Calculated properties

- Y₃Se₂ (R3̄m): MS1 formation enthalpy -1.49 eV/atom
- ZrFeCo4 (F-43m), -2.4% biaxial strain in the (001) plane: LDA N(E) within ~0.2 eV of EF 1.186 states/eV per atom, spin polarization near EF -50.46 %, highest spin moment of any atom 2.684 Bohr magnetons, E_MCA (positive: easy axis, negative: easy plane) 0.013 meV per atom, MAE per unit volume (positive for easy-axis anisotropy) 0.185 MJ/m³, orbital contribution to the magnetic moment of the most magnetic element 0.070 Bohr magnetons
- H₄MnO₂F₂ (C2/m): rev-vdW-DF2 highest spin moment of any atom 4.549 Bohr magnetons, median optical transition energy 12.24 eV
- KIrS2 (R-3m): optB88-vdW formation enthalpy -1.02 eV/atom
- YNi₂Ga₂ (Fddd): PBEsol formation enthalpy -0.56 eV/atom
- Cd₂Zn₂SeTe₃ (Amm2): HSE06 formation enthalpy -0.63 eV/atom
- NbCu₂ (I4/mmm), on the lattice of MoCu2: PBEsol N(E) within ~0.2 eV of EF 0.600 states/eV per atom, Fermi-surface average of vF 6.209 10⁵ m/s, isotropic shear modulus μ (Hill approximation) 72.74 GPa, Young's modulus E in the Hill approximation 197.0 GPa, elastic constant C11 349.2 GPa, elastic constant C12 151.8 GPa
- Fe₂Ni₉Si (P4/mmm): MACE-MPA-0 (machine-learned potential) elastic constant C44 130.2 GPa, Poisson's ratio (Voigt–Reuss–Hill average) 0.300, isotropic aggregate VP 6.345 km/s, transverse elastic wave velocity in the polycrystal 3.391 km/s, ΘD (elastic) 506.5 K
- eta-AuSn₄ (Ccce): r2SCAN lattice constant a 6.587 Å, length of lattice vector b 11.91 Å, c-axis lattice parameter 6.488 Å, ρ 8.765 g/cm^3, mean nearest-neighbour (NN) spacing 2.893 Å [expt.: a = 6.516 Å (298 K, Bond X-ray diffractometry, on the paper's own axes); AuSn4 (η, PtSn4 type, Aea2): density 9.2 g/cm³]
- Cu₅Ir (Cmmm): vdW-DF N(E) within ~0.2 eV of EF 0.485 states/eV per atom
- BaZrTiO₅ (C2/c), on the lattice of BaZrGeO5: PBEsol strong-absorption onset (α = 10 μm⁻¹) 4.216 eV, reflectivity at 589 nm 14.68 %, n(589 nm) 2.242, k at 589 nm 0.000, n(193 nm) 2.395, k at 193 nm 1.332
- Co7Ag (P-6m2), +1.2% uniaxial strain along [11-20]: PBEsol N(E) within ~0.2 eV of EF 0.741 states/eV per atom, spin polarization near EF -58.51 %, highest spin moment of any atom 1.646 Bohr magnetons, strain energy per atom 1.018 meV per atom, stress along the uniaxial loading direction (positive for tension) 2.550 GPa